| Compound | Space group | Case | experiment | Method | Remark | Result |
|---|---|---|---|---|---|---|
| α-CuInSe2 | - | (110) slab, slab thickness = 8.3 Å | CuInSe2 (chalcopyrite, I-42d): electron affinity = 4.58 eV (300 K) | PBEsol | - | CBM depth below vacuum 4.49 eV |
| ordered PbZr0.5Ti0.5O3 | P4mm | Cu-for-Pb substitution (site 2 of 2), 1 out of 6 | - | LDA | doubtful: it includes the strain energy of another functional's geometry | energy of substitution 2.41 eV |
| Cu2Sb-type MnAlGe | P4/nmm | (100) slab, slab thickness = 7.7 Å | bulk MnAlGe (P4/nmm): band gap = 0 eV (metallic, no gap) | optB86b-vdW | - | theoretical bandgap 0.00 eV |
| CdZnSSe | R3m | (11-20) surface, 8.0 Å film | - | PBE | - | IP 5.87 eV |
| NaTh3 | Pm-3m | - | - | r2SCAN+SOC | - | cell volume per atom 32.1 Å3/atom |
| L12 Mg3Sn | - | (111) slab, slab thickness = 10.3 Å | - | revPBE+D3(BJ) | doubtful | electronic DOS in a window of about ±0.2 eV centered on the Fermi energy 0.367 states/eV per atom |
| Ga4Al2P5Sb | P1 | neutral Sb-on-Ga antisite (site 2 of 4), 24-atom cell, from the pure elements | - | PBEsol | doubtful | energy of formation 2.66 eV |
| AgSnTeSe | R3m | (11-20) slab, slab thickness = 8.4 Å | - | WC | - | CBM depth below vacuum 4.85 eV |
| CoGa2 | P4/mmm | (001) slab, slab thickness = 5.7 Å | - | PBE | - | vacuum work function 4.30 eV |
| ordered PbS0.5Se0.5 | R-3m | (11-20) slab, slab thickness = 6.5 Å | - | PBE | - | γ_surf 0.52 J m⁻² |
| Sb3GaSe4Te2 | - | Cl-for-Se substitution (site 1 of 4) in a sheet, 1 out of 8 | - | PBE | doubtful: the moment doesn't fit the electron count, so bands are partly filled on this k-mesh | total spin magnetic moment of the cell 0.556 μB; largest single-site spin moment (m_max) 0.098 μB |
| CuAu-ordered GaAs0.5P0.5 | P-4m2 | - | - | PBE | - | bulk elastic modulus 68 GPa |
| TaSnSe4 | P-3m1 | - | - | rev-vdW-DF2 | - | electronic DOS in a window of about ±0.4 eV centered on the Fermi energy 0.324 states/eV per atom |
| ordered Cd0.25Zn0.75O | P3m1 | (11-20) slab, slab thickness = 6.7 Å | - | SevenNet-l3i5+D3(BJ) (machine-learned potential) | - | γ_surf 0.98 J m⁻² |
| YNbSi4 | Amm2 | (010) slab, slab thickness = 7.3 Å | - | PBE | - | γ_surf 1.49 J m⁻² |
| beta-TaNO | P21/c | Nb substituting for Ta, 1 in 8 | - | PBE | - | unit cell dimension a 5.005 angstrom; unit-cell edge length b 5.064 angstrom; lattice parameter c 5.221 angstrom; mean distance between the dopant and its 7 nearest neighbours 2.108 angstrom; lattice volume change on a per-atom basis -0.021 % |